Computed values

[MACE-MPA-0 (machine-learned potential)] Cu₂In₂SnSb (space group P-4m2): atomic volume = 22.9 Å^3/atom
[DFT (PBEsol)] Nb₄Rh₄Sn₃Sb (space group P-43m), under biaxial strain of -1% in the (111) plane: frequency of the lowest Γ-point optical mode (negative values denote imaginary frequencies) = 77.04 cm-1
[revPBE0] SrB₂S₄ (space group Cccm): calculated electronic band gap = 4.35 eV
[SevenNet-0 (machine-learned potential)] GaNbO₄ (space group F-43m): atomic volume = 26.0 Å^3/atom [lab value: GaNbO4 (C2): volume 12.59 Å³/atom (diffraction)]